Simulation summary

CsCl-type cesium bromide in Pm$\bar{3}$m, structure relaxed with r2SCAN+rVV10; r2SCANh; computed least direct gap: 5.99 eV; vs measured: band gap = 7.3 eV
mercurous fluoride in I4/mmm; DFT-HSE06; computed least direct gap: 3.88 eV
cesium antimony bromide in P$\bar{3}$m1, structure relaxed with r2SCAN+rVV10; an optimally tuned hybrid with spin-orbit coupling; computed least direct gap: 3.06 eV; vs measured: optical gap = 2.66 eV (powder, exciton absorption peak)
chalcopyrite CuAlSe2 in I-42d, on the r2SCAN structure; DD-RSH-CAM with spin-orbit coupling; computed least direct gap: 2.97 eV; vs measured: band gap = 2.6 eV
skutterudite cobalt triarsenide, single point on the r2SCAN geometry; B3LYP; computed least direct gap: 0.87 eV; vs measured: band gap = 0.25 eV (thermal gap, approximate)
half-Heusler ErPdBi; HSE06+D3 (remark: 4f levels left out); computed least direct gap: 0.48 eV
forsterite (Mg2SiO4) in Pnma; DFT-PBEsol; computed least direct gap: 4.70 eV; vs measured: band gap = 8.4 eV (forsterite, single crystal)
BaFe$_2$Se$_3$ in Pnma; RPBE; computed least direct gap: 0.56 eV; vs measured: band gap = 0.25 eV (single crystal, 300 K, optical conductivity onset from reflectivity)
chalcopyrite lithium gallium telluride; HSEsol; computed least direct gap: 2.64 eV; vs measured: band gap = 2.31 eV (chalcopyrite)
CsYHgSe$_3$ in Cmcm; optB86b-vdW; computed least direct gap: 1.34 eV; vs measured: optical gap = 2.54 eV (orthorhombic, single crystal, (001) face)
Li2CdGeS4 in Pmn21; MS2; computed least direct gap: 2.90 eV; vs measured: band gap = 3.1 eV
SmBiW2O9 in Pnma; HSE06, corrected for spin-orbit coupling (remark: 4f levels left out); computed least direct gap: 4.28 eV